compound & symmetry & case & experiment & method & remark & result \\
\hline
CaMn2Se3 & P-3m1 & - & - & PBE+D2 & not the ground state & calculated band-gap energy 0.00 eV \\
LaBiGa₂S₆ & P4/mmm, tetragonal & in the LaYGa₂S₆ lattice & - & DFT (PBE) & - & electronic DOS in a window of about ±0.2 eV centered on the Fermi energy 0.263 states/eV per atom \\
GeSi₂ & Cm, monoclinic & uniaxial strain ε = +1.6% along [010] & - & DFT (PBEsol) & doubtful: the gap is so narrow that the bands may be inverted & electron effective mass m* 0.24 m_0 \\
K3SbAs2Cl2 & Fmm2 & at 3 GPa & - & DFT (PBEsol) & - & density 3.727 g/cc; mean NN distance 2.802 Å; first-shell ⟨d⟩ at the K site 3.156 Å \\
yttrium niobate (YNbO₄) & Cmmm, orthorhombic & pressurized to 1.5 GPa & YNbO4 (monoclinic fergusonite, C2/c) at ambient pressure: band gap = 4.55 eV (powder, UV-vis diffuse reflectance) & HSE06@PBE & - & calculated band-gap energy 4.32 eV \\
ordered InSe₀.₂₅S₀.₇₅ & Pm, monoclinic & - & - & r2SCAN meta-GGA & doubtful: it relaxed to a cell whose proportions differ from the given one's by over 8% & V/N 25.6 Å3/atom \\
delafossite CuInO2 & R-3m & - & - & r2SCAN meta-GGA & - & G_VRH 39.67 GPa; E_VRH 108.8 GPa; single-crystal elastic constant C11 190.1 GPa; single-crystal elastic constant C13 109.7 GPa; single-crystal elastic constant C33 349.7 GPa \\
InAlAsSb & Pmm2 & - & - & DFT (PBEsol) & - & density 4.931 g/cc; mean NN distance 2.584 Å; a-axis lattice constant 4.299 Å; b lattice parameter 4.343 Å; cell length c 6.107 Å; avg. NN distance at the In site (4 neighbors) 2.714 Å \\
PtNi₂ & I4/mmm, tetragonal & in the PtCu₂ lattice & - & DFT (PBE) & - & magnetic moment 0.56 Bohr magnetons per atom \\
Lu2Sn2O7 & Fd-3m & - & - & DFT (PBEsol) & - & enthalpy of formation -2.61 eV/atom \\
ReGe₂ & I4/mmm, tetragonal & - & - & DFT (PBEsol) & - & bulk elastic modulus 188 GPa \\
GeSi₈C₃ & Cm, monoclinic & - & - & DFT (PBE) & - & a-axis lattice constant 9.714 Å; b lattice parameter 3.409 Å; cell length c 12.00 Å; density 2.823 g/cc; mean NN distance 1.960 Å; conventional-cell β 99.30 deg \\
breathing pyrochlore CuGaCr₄S₈ & - & uniaxial strain ε = -1% along [111] & - & DFT (PBE) & - & magnetic moment 0.85 Bohr magnetons per atom \\
TaZr₃Si₂Ge₂ & Pm, monoclinic & - & - & PET-MAD-S 1.6 (machine-learned potential) & - & bulk elastic modulus 137 GPa \\
BaSrPbSnO₆ & I4̄, tetragonal & - & - & HSE06@PBE & - & calculated band-gap energy 1.34 eV \\
HfTiNbN₃ & I4mm, tetragonal & - & - & PET-OMat-S (machine-learned potential) & - & V/N 10.9 Å3/atom \\
wurtzite indium(III) phosphide & P6₃mc, hexagonal & - & InP (zincblende, F-43m): bulk modulus = 72.3 GPa (300 K, derived from measured elastic stiffnesses) & r2SCAN meta-GGA & - & bulk elastic modulus 68 GPa \\
ordered WS₁.₅Te₀.₅ & Imm2, orthorhombic & - & - & optB88-vdW & - & calculated band-gap energy 0.35 eV \\
CoNi₃GeSi & P3m1, trigonal & - & - & DFT (PBEsol) & - & calculated band-gap energy 0.00 eV \\
ordered Ge₀.₂₅Si₀.₇₅ & P4̄m2, tetragonal & +1.5% biaxial strain parallel to (100) & - & Tersoff (force field) & - & V/N 21.1 Å3/atom \\
RbBF4 & P4/mbm & - & - & DFT (PBE) & without LO-TO splitting & highest phonon wavenumber at q = 0 (without LO–TO splitting) 1298 1/cm \\
Hf₂Au₃In₃ & Amm2, orthorhombic & - & - & DFT (PBEsol) & - & V/N 19.5 Å3/atom \\
WC-type niobium mononitride & P6̄m2, hexagonal & - & volume = 10.44 Å³/atom (diffraction) & DFT-LDA & - & V/N 10.5 Å3/atom \\
orthorhombic iron disulphide & - & uniaxial strain ε = -0.8% along [001] & FeS2 (marcasite, Pnnm): a = 4.447, b = 5.429, c = 3.385 Å (single crystal, 160 K, Pnnm setting, single-crystal X-ray diffraction, on the paper's own axes); unstrained FeS2 (marcasite, Pnnm): density = 4.9 g/cm³ (specific gravity) & DFT-LDA & - & a-axis lattice constant 4.362 Å; b lattice parameter 5.313 Å; cell length c 3.300 Å; density 5.210 g/cc; mean NN distance 2.182 Å; shortest Fe–neighbor distance in the first coordination shell 2.182 Å \\
Cd₄Zn₂S₅Te & P3m1, trigonal & - & - & Stillinger-Weber (force field) & - & softest optical mode frequency at q = 0 (negative if unstable) 40.67 1/cm \\
B3 aluminium phosphide & - & - & - & GFN1-xTB (tight binding) & - & G_VRH 38.00 GPa; E_VRH 96.53 GPa; single-crystal elastic constant C11 103.2 GPa; single-crystal elastic constant C12 53.34 GPa; single-crystal elastic constant C44 50.42 GPa; ν (Hill average) 0.270 \\
indium(III) fluoride (InF₃) & Pm3̄m, cubic & - & - & DFT (PBE) & - & bulk elastic modulus 86 GPa \\
Ca2PBr & P-6m2 & - & - & DFT (PBEsol) & without LO-TO splitting & highest phonon wavenumber at q = 0 (without LO–TO splitting) 235 1/cm \\
Lu₂GaScO₆ & P6̄m2, hexagonal & - & - & HSE03 & - & calculated band-gap energy 4.54 eV \\
hafnium disulphide (HfS₂) & - & 2D sheet, +0.75% in-plane uniaxial strain perpendicular to the shortest lattice vector & - & DFT (PBEsol) & - & calculated min. direct gap 1.907 eV \\
YScAlN₃ & P3m1, trigonal & - & - & HSE06 hybrid DFT & - & calculated band-gap energy 1.27 eV \\
PbZnS2 & P-6m2 & at 0.5 GPa & - & PBE0@PBE & - & calculated min. direct gap 2.448 eV \\